NaCl-type ThN: theory against experiment

Density
- measured: 11.91 g/cm³ (B1)
- measured: 11.9 g/cm³
- calculated, PBEsol: 12.15 g/cm³
- calculated, r²SCAN+rVV10: 11.93 g/cm³
- calculated, r2SCAN: 11.83 g/cm³
- calculated, r²SCANh: 11.89 g/cm³
- calculated, PBE: 11.8 g/cm³
- calculated, LDA: 12.33 g/cm³

Cohesive energy
- measured: 1426 kJ/mol, or 7.39 eV per atom (heats of formation)
- calculated, r2SCAN: 7.09 eV/atom
- calculated, PBE: 7.33 eV/atom
- calculated, r²SCAN+rVV10: 7.37 eV/atom

Resistivity at 300 K
- measured: 20 μΩ cm (fcc)
- measured: 19 μΩ cm (ceramic, 300 K, hot pressed and sintered, corrected for 8-13% porosity, dc resistivity)
- calculated, r2SCAN: 21.19 μΩ cm
- calculated, PBEsol: 12.2 μΩ cm

Formation energy
- measured: -379 kJ/mol, or -1.964 eV/atom (formation enthalpy, 298.15 K, derived from the decomposition pressure of Th3N4)
- measured: -93.5 kcal/mol, or -2.03 eV/atom (formation enthalpy, single crystal, 298 K)
- measured: -391.2 kJ/mol, or -2.027 eV/atom (formation enthalpy, 298 K)
- measured: -90.6 kcal/mol, or -1.96 eV/atom (formation enthalpy, 298 K, derived using literature Th3N4 formation enthalpy and assumed heat capacity change, N2 equilibrium pressure)
- calculated, RPA, on the r²SCAN structure: -1.5 eV/atom
- calculated, PBE0: -1.647 eV/atom
- calculated, PET-OMATPES (a learned potential that was trained on r²SCAN), at its own relaxed structure and not DFT's: -1.739 eV/atom
- calculated, the RPA on formation and cohesion (on r²SCAN's orbitals): -1.5 eV/atom
- calculated, MACE-MPA-0 (a learned potential that was trained on PBE), at its own relaxed structure and not DFT's: -1.571 eV/atom
- calculated, r²SCAN-L: -1.703 eV/atom
- calculated, LDA: -1.853 eV/atom
- calculated, AM05: -1.586 eV/atom
- calculated, HSE06: -1.645 eV/atom
- calculated, vdW-DF-cx: -1.738 eV/atom
- calculated, SCAN: -1.693 eV/atom
- calculated, r2SCAN: -1.728 eV/atom
- calculated, PBE: -1.54 eV/atom
- calculated, HSEsol: -1.74 eV/atom

Lattice constant a
- measured: 5.158 Å
- measured: 5.159 Å (NaCl type, 298 K, melted in 1.5 atm N2, purest sample, Debye-Scherrer X-ray diffraction)
- measured: 5.159 Å (NaCl type, 298 K, melted, up to 1.2% oxygen impurity, Debye-Scherrer X-ray diffraction)
- calculated, AM05: 5.123 Å
- calculated, HSE06: 5.144 Å
- calculated, vdW-DF2: 5.292 Å
- calculated, PBEsol: 5.124 Å
- calculated, r²SCANh: 5.161 Å
- calculated, r²SCAN+D4: 5.157 Å
- calculated, LDA: 5.098 Å
- calculated, PBE: 5.173 Å
- calculated, OFR2: 5.137 Å
- calculated, HSEsol: 5.116 Å
- calculated, optB88-vdW: 5.179 Å
- calculated, r²SCAN+rVV10: 5.156 Å
- calculated, r2SCAN: 5.169 Å
- calculated, PBE0: 5.145 Å

Thermal expansion at 300 K
- measured: 7.38 10⁻⁶/K (rock salt)
- measured: 7.39 10⁻⁶/K (273 to 1173 K, X-ray powder diffraction)
- calculated, PBEsol: 5.633 10⁻⁶/K
- calculated, r2SCAN: 6.511 10⁻⁶/K